HSE06 hybrid DFT gives ordered Ta0.5Nb0.5Pd (Pmma) (1 + 1 superlattice) a theoretical bandgap energy of 0.0 eV.

HSE06 hybrid DFT predicts that ordered Sc0.5In0.5N (P-4m2) (1 + 1 superlattice) has a theoretical bandgap energy of 2.3 eV.

In the lab, GaP0.5As0.5 (alloy, F-43m) shows a band gap of 2.0 eV (300 K). GW (G0W0@PBE) predicts that ordered GaP0.5As0.5 (Cm) has a theoretical bandgap energy of 1.7 eV.

r2SCAN meta-GGA predicts that ZrRhPdAg (Pmmm) has a theoretical bandgap energy of 0.0 eV.